First-principles data

K2NiF4-type Ca$_2$SiO$_4$ (under 16 GPa pressure) was studied in DSH, where its theoretical smallest direct gap equals 8.637 eV.
Within PET-OMAD-S (machine-learned potential), LiNbN$_2$ [R$\bar{3}$m, #166] is found to have a formation energy of -0.85 eV atom⁻¹.
Within GGA-PBEsol, CuVO$_3$ [Im$\bar{3}$, #204] (biaxial ε$_∥$ = -2%, (001) plane) is found to have a near-Fermi-level density of states (DOS, window half-width ≈ 0.4 eV) of 0.490 states/eV per atom, an E(ε) − E(0) of 12.23 meV/atom and an average in-plane normal stress (+ tensile, − compressive) of -10.17 GPa.
Within SG4, Ba4SbTe2Cl [I4/mmm] (remark: doubtful) is found to have a conduction-band effective mass of 0.35 mₑ.
Within PET-OMat-S (machine-learned potential), Fe2Co3PdNi2 [Cmmm] is found to have a formation energy of -0.02 eV atom⁻¹.
Within PET-MAD-S 1.6 (machine-learned potential), ordered CuAl$_{0.5}$Ga$_{0.5}$S$_{0.5}$Se$_{1.5}$ [P1, #1] is found to have a bulk elastic modulus of 68 GPa.
Co$_2$CrGaO$_6$ [R3, #146] (biaxial ε$_∥$ = +1.6%, (0001) plane) was studied in vdW-DF-C09, where its net spin moment equals 0.30 μB/atom.
Within HSE06+D3(BJ), TiBr2I2 [Cmmm] is found to have a theoretical smallest direct gap of 1.196 eV.
Within HSE12, LaAlO$_3$ [Imma, #74] (lattice fixed to that of LaVO$_3$) is found to have a theoretical energy band gap of 5.76 eV. In experiments on unstrained LaAlO3 (rhombohedral perovskite, R-3c), the band gap is 5.5 eV (single crystal, 300 K, VUV optical absorption).
Within PBEsol+DMFT, Ti2Ag [Cmmm] is found to have a maximum long-time d-shell magnetic moment in the paramagnetic phase of 0.496 μ_B, a largest equal-time local magnetic moment of any d shell of 1.746 μ_B and a m*/m$_{band}$ of 1.418.
Within GGA-PBEsol, CrVZrN$_3$ [P3m1, #156] (biaxial ε$_∥$ = -0.75%, (0001) plane) is found to have a length of lattice vector a of 3.016 Å, a cell length c of 7.212 Å, a ρ of 6.903 g/cm3, an average distance from each atom to its closest neighbor of 2.082 Å, a shortest V–neighbor distance in the first coordination shell of 2.052 Å and a longest center-to-vertex distance in the V coordination polyhedron of 2.102 Å.
In$_2$SnS$_5$ [P1, #1] was studied in AM05, where its hole effective mass m$_h$* harmonically averaged over directions equals 0.892 mₑ.
ordered CaZr$_{0.5}$Ti$_{0.5}$O$_3$ [P4/mmm, #123] was studied in LDA+U, where its theoretical smallest direct gap equals 2.251 eV.
C3H6N10O3 [P1] was studied in HSE06+D3(BJ), where its theoretical energy band gap equals 2.30 eV.
Within HSE, ZnSc$_2$Zr [P4/mmm, #123] is found to have a theoretical energy band gap of 0.00 eV.
Within HSE06@PBE, α-BeCl$_2$ [Ibam, #72] is found to have a theoretical smallest direct gap of 8.047 eV.